Calculations on LaZnPO [P4/nmm, no. 129] with GGA-PBE yield a lattice constant a of 4.045 Å, a lattice constant c of 8.954 Å, a density of 5.696 g/cm³ and a mean distance to the nearest neighbour of 2.436 Å. Experimentally, it has a = 4.04, c = 8.908 Å (powder).